LiPd₂Cu (P4/mmm, No. 123) | DFT-PBEsol | theoretical density 9.17 g cm⁻³ | density of states at the Fermi level 0.45 per eV per atom
Au₂HfIn (Fm-3m, No. 225) | DFT-r2SCAN | bulk resistivity at room temperature 19.2 micro-ohm cm
Hg₂ZnF₄ (C2/c, No. 15) | r2SCAN+rVV10 | formation energy -1.84 eV per atom
NaCaCu₂O₄ (Amm2, No. 38) | rev-vdW-DF2 | theoretical density 4.25 g cm⁻³ | formation energy ΔEcp relative to the most competing phases 62 meV atom⁻¹ | density of states at the Fermi level 0.23 per eV per atom
Na2ZnBr4 (Pmn21) | r2SCAN+rVV10 | average volume per atom 28.7 Å3/atom; vs experiment: Na2ZnBr4 (Pnma): volume 29.81 Å³/atom (diffraction)
BiTeCl (bismuth tellurochloride) (Pnma, No. 62) | r2SCAN+rVV10 | computed minimum vertical gap between the valence and conduction bands 1.26 eV; vs experiment: BiTeCl (polar hexagonal layered, P63mc): band gap 0.7 eV (optical spectroscopy)
Li2ZnSe2 (P3m1) | r2SCAN+rVV10 | average volume per atom 18.7 Å3/atom
BaSrTi₂O₆ (BST50) (P6₃/mmc, No. 194) | DFT-r2SCAN | theoretical density 5.27 g cm⁻³ | cohesive energy per atom 6.38 eV per atom
Li2Hg2GeSe5 (C2) | DFT-r2SCAN | computed electronic band gap 1.29 eV
KNbOCl4 (C2) | r2SCAN+rVV10 | average volume per atom 23.6 Å3/atom
NbRu₃H (Pm-3m, No. 221) | phonons alone in r2SCAN, at 300 K | electron MFP at 300 K from r²SCAN 7.3 nm
Mn₃NbO₆ (P1, No. 1) | r2SCAN+rVV10 | largest atomic magnetic moment 3.98 Bohr magnetons | volume magnetization μ0M 0.43 T | E(lowest non-FM order) − E(FM) -51 meV per magnetic atom
SnSO₄ (stannous sulfate) (Pnma, No. 62) | DFT-HSE06 | computed electronic band gap 4.94 eV
Rb₂AlH₅ (P4/mmm, No. 123) | DFT-r2SCAN | computed electronic band gap 2.68 eV
Sr₂YH₇ (Immm, No. 71) | r2SCAN+rVV10 | average volume per atom 12.8 Å3/atom
AgNbO3 (Pm-3m) | DFT-r2SCAN | effective mass of electrons 0.44 m0